First-principles data

SiC (space group C2/m, No. 12), uniaxial [100] strain of -2.4% | OFR2 | average volume per atom: 11 A^3/atom [expt.: unstrained SiC (24-layer polytype, R3m): volume 10.37 Å³/atom (diffraction)]
CaCu (space group Cmcm), on the lattice of SrCu | HSE | calculated E_gap: 0.0 eV